First-principles data

Formula & Space group & Case & Functional & Remark & Result & experimental value \\
\hline
RbInGeCl₆ & F-43m, No. 216 & - & r²SCAN & - & ΔHf -1.31 eV per atom & - \\
Mn₅Fe₂S₈ & Cm, No. 8 & - & r2SCAN, by a search for non-collinear orders & - & net moment μ_net with unconstrained spin directions 10.71 μB per formula unit & - \\
Cs₄CuGaTe₄ & P-1, No. 2 & - & r2SCAN+rVV10 & - & ΔHf -0.94 eV per atom & - \\
Mg₂Sc₂O₅ & Cmcm, No. 63 & - & PET-MAD, harmonic, on a structure that the potential relaxed and DFT didn't & - & minimum optical mode frequency at Γ from a machine-learning force field (MLFF, imaginary modes negative) 75 cm^-1; maximum phonon frequency at Γ from a machine-learned interatomic potential (no NAC) 703 cm^-1; MLIP-predicted frequency of the softest cell-doubling mode (negative for an unstable mode) 47 cm^-1; most negative phonon frequency (MLIP, 0 if no imaginary modes) 0 cm^-1; highest phonon frequency from a machine-learned interatomic potential 730 cm^-1; average phonon frequency from a machine-learning interatomic potential 375 cm^-1 & - \\
Ta₃Mo₃C & P4mm, No. 99 & no spin & r²SCAN & - & V/N 15.3 Å3/atom & - \\
Mg₂Sc₂Se₅ & P-3m1, No. 164 & - & r2SCAN+rVV10 & - & theoretical density 3.89 g/cc; energy above the convex hull of competing phases 157 meV atom⁻¹; cohesive energy 4.44 eV per atom & - \\
MoF3 & R-3c & - & r2SCAN+U+rVV10 & - & V/N 13.5 Å3/atom & volume = 14.10 Å³/atom (diffraction) \\
WNF & Cm, No. 8 & - & r²SCAN & - & theoretical density 10.11 g/cc; energy above the convex hull of competing phases 25 meV atom⁻¹; cohesive energy 5.96 eV per atom; density of states at the Fermi energy 0.04 per eV per atom & - \\
CoRuWTe₆ & Pnma, No. 62 & - & r2SCAN+rVV10 & - & theoretical density 8.86 g/cc; energy above the convex hull of competing phases 126 meV atom⁻¹; cohesive energy 4.01 eV per atom; density of states at the Fermi energy 0.26 per eV per atom & - \\
La₂CoTiS₅ & Pmc2₁, No. 26 & - & r2SCAN+rVV10 & - & theoretical Eg^dir 0.21 eV & - \\
NbSeO4 & P21/c & - & r2SCAN+rVV10 & - & magnetic moment 0.00 μB/atom & - \\
Fe₄SI₆ & C2, No. 5 & - & r2SCAN+U+rVV10 & - & largest local moment 3.49 Bohr magnetons; μ0M 0.00 T; energy gain of the FM state over the most stable alternative spin configuration -39 meV per magnetic atom & - \\
Ta₂PtSn₃ & P2/m, No. 10 & - & r²SCAN & - & magnetic moment 0.00 μB/atom & - \\
KCN (potassium cyanide) & P4/mmm, No. 123 & - & r²SCAN & - & theoretical density 1.94 g/cc; energy above the convex hull of competing phases 149 meV atom⁻¹; cohesive energy 4.77 eV per atom & KCN (cubic, Fm-3m): density = 1.52 g/cm³ (298 K) \\
AlTh₂ON₃ & I4mm, No. 107 & - & r²SCAN & - & magnetic moment 0.00 μB/atom & - \\
MgNiBeSn & F-43m, No. 216 & - & r²SCAN & - & theoretical density 6.01 g/cc; cohesive energy 3.24 eV per atom; density of states at the Fermi energy 0.279 per eV per atom & - \\
CoSe2 & Pnma & no spin & r²SCAN & - & V/N 17.4 Å3/atom & CoSe2 (Pa-3): volume = 16.76 Å³/atom (diffraction) \\
CaTi₂O₄ & I4₁/a, No. 88 & - & r2SCAN+U & - & K0 147 GPa & - \\
NaRuO₂F₂ & P-42₁c, No. 114 & - & r²SCAN & - & largest altermagnetic band splitting 0.41 eV; average altermagnetic spin splitting 0.137 eV; stabilization energy of the best altermagnetic state over the best non-altermagnetic state 0.0 meV per magnetic atom & - \\
SrCoO2F & P4/nmm & - & r2SCAN+U & the magnetic order is undecided & largest local moment 2.72 Bohr magnetons; μ0M 0.00 T & - \\
MnOCl (manganese(III) oxychloride) & P2₁/m, No. 11 & - & r2SCAN+rVV10 & - & largest local moment 3.25 Bohr magnetons; μ0M 0.00 T & - \\
Cu₂NiAlSe₄ & I-4, No. 82 & - & r²SCAN & - & ΔHf -0.49 eV per atom & - \\
BaReO₃ & Pm-3m, No. 221 & - & HSE06 & - & V/N 13.1 Å3/atom & - \\
PbZrO₃ (lead zirconate) & Pbam, No. 55 & - & r2SCANh & - & ΔHf -2.72 eV per atom & - \\
PdRuMoO6 & P1 & - & r²SCAN & - & ΔHf -1.39 eV per atom & - \\
V₂SiO₄ & Fddd, No. 70 & - & r²SCAN & - & magnetic moment 0.00 μB/atom & - \\
HfTeSe4 & Cmc21 & - & r2SCAN+rVV10 & - & theoretical band gap 0.49 eV & - \\
TaRu3 & Pm-3m & - & r²SCAN & - & K0 300 GPa & - \\
ClO₂F (chloryl fluoride) & P2₁2₁2₁, No. 19 & - & r²SCAN & - & V/N 16.3 Å3/atom & - \\
NaSrRuSiO₆ & F-43m, No. 216 & - & HSE06 & - & theoretical band gap 2.15 eV & - \\
ordered Mg₀.₆Cd₀.₄O & P2₁/m, No. 11 & - & r²SCAN & - & V/N 11.0 Å3/atom & - \\
NaCa3RuO6 & R-3c & - & r²SCAN & - & largest altermagnetic band splitting 0.09 eV; stabilization energy of the best altermagnetic state over the best non-altermagnetic state 13.1 meV per magnetic atom & - \\